DFT results

PBEsol gives bcc Au a volume of 17 Å³ per atom. In the lab, Au (Fm-3m) shows a volume of 16.96 Å³/atom (diffraction).
PET-OMAD-S (machine-learned potential) predicts that YGaN2 [P3m1] has a volume of 15 Å³ per atom.
PET-OMat-S (machine-learned potential) predicts that trigonal Sc3Rh2 [P-3m1, No. 164] has a volume of 20 Å³ per atom.
PBEsol gives tetragonal Pt2Pd [I4/mmm, No. 139] a volume of 15 Å³ per atom.
r2SCAN predicts that tetragonal Y8Al [I4/mmm, No. 139] has a volume of 31 Å³ per atom.
r2SCAN predicts that monoclinic BaNi3P2 [C2/m, No. 12] has a volume of 16 Å³ per atom.
BLYP gives cubic Sr6AlGaO2 [Fm-3m, No. 225] a volume of 29 Å³ per atom.
PBEsol predicts that Sr2Pd2Ag [P4/mbm] has a volume of 24 Å³ per atom.
PBEsol gives monoclinic BiAlTe3 [P21/m, No. 11] a volume of 36 Å³ per atom.
PBEsol predicts that eta-Mn3N2 (remark: not the ground state) has a volume of 9 Å³ per atom.
LDA gives NaCl-type SnSe a volume of 26 Å³ per atom. In experiments on it, the volume is 27.27 Å³/atom (diffraction).
SevenNet-l3i5 (machine-learned potential) predicts that Na4MgSi2Se6 [C2] has a volume of 24 Å³ per atom.
r2SCAN+rVV10 predicts that Pd5AgZn4 [P4/mmm] has a volume of 14 Å³ per atom.
r2SCAN+rVV10 predicts that orthorhombic La2Ir2Ni [Immm, No. 71] has a volume of 21 Å³ per atom.
PET-MAD-S 1.6 (machine-learned potential) gives monoclinic Ag2InGaSe2Te2 [C2, No. 5] a volume of 29 Å³ per atom.
r2SCAN predicts that monoclinic Cu2GeS3 [Cc, No. 9] has a volume of 18 Å³ per atom.
PET-OMat-S (machine-learned potential) gives rhombohedral DyTlSe2 [R-3m, No. 166] a volume of 30 Å³ per atom.
PBEsol gives monoclinic Pt5Ni4 [C2/m, No. 12] a volume of 13 Å³ per atom.
PBEsol gives monoclinic CaCoTeO5 [C2/c, No. 15] a volume of 13 Å³ per atom.
r2SCAN predicts that tetragonal BaZn2AlSn [I4mm, No. 107] has a volume of 24 Å³ per atom.
SevenNet-0 (machine-learned potential) predicts that monoclinic LaScO4 [Cm, No. 8] has a volume of 13 Å³ per atom.
PET-OMat-S (machine-learned potential) gives monoclinic CoGe [C2/m] a volume of 13 Å³ per atom.
r2SCAN predicts that tetragonal BSiGeAs [P-4, No. 81] has a volume of 17 Å³ per atom.
PET-OMat-S (machine-learned potential) gives monoclinic Be4SbAsN6 [Cm, No. 8] a volume of 9 Å³ per atom.